First-principles data

With HISS, we obtain for Mg₂V₃O₈ [P6₃mc, hexagonal] (lattice parameters set to Mg₂Mo₃O₈ values) (remark: doubtful: the cells may differ in a second way, such as a distortion that only some of them made, so their differences needn't come from the stated change) a calculated E_g of 3.6 eV. Calculations on Pt2CuIn [Cmmm] with optB86b-vdW yield a density of electronic states g(E) within roughly 0.2 eV on either side of the Fermi level of 0.303 states/eV per atom and a mean magnitude of the group velocity on the Fermi surface of 7.934 10⁵ m/s. Calculations on Mg₄Au₄Al₃Ga [P4̄3m, cubic] with HSE06 hybrid DFT yield a bulk elastic modulus of 78 GPa. Calculations on NaScCuAgCl6 [R3] with MACE-MPA-0 (machine-learned potential) yield a C44 of 7.64 GPa, a maximum zone-centre phonon frequency ω_max of the modelled cell of 282.8 1/cm, an isotropic Poisson ratio (VRH) of 0.331, a longitudinal wave speed c_L in a polycrystal of 3.504 km/s, an aggregate shear-wave velocity V_S of 1.762 km/s and a Debye temperature derived from elastic moduli of 202.5 K. With DFT (PBEsol), we obtain for Mg₂Zn₃Se₅ [I4̄m2, tetragonal] a lowest zone-centre optic mode frequency (negative when imaginary) of 41.40 1/cm, a direction-averaged optical dielectric constant of 6.221 and a directionally averaged long-wavelength refractive index of 2.494. Experiment gives AgAl (R-3m) a volume of 17.18 Å³/atom (diffraction). Calculations on AgAl [P42/mmc] with PET-OMAD-S (machine-learned potential) yield an average volume per atom of 16 Å³ per atom. With r2SCAN meta-GGA, we obtain for Li2TeO3 [P321] an E_f of -1.6 eV per atom. With r2SCAN meta-GGA, we obtain for Mg₄Cu₃AgSb₄ [P4̄3m, cubic] an average volume per atom of 21 Å³ per atom.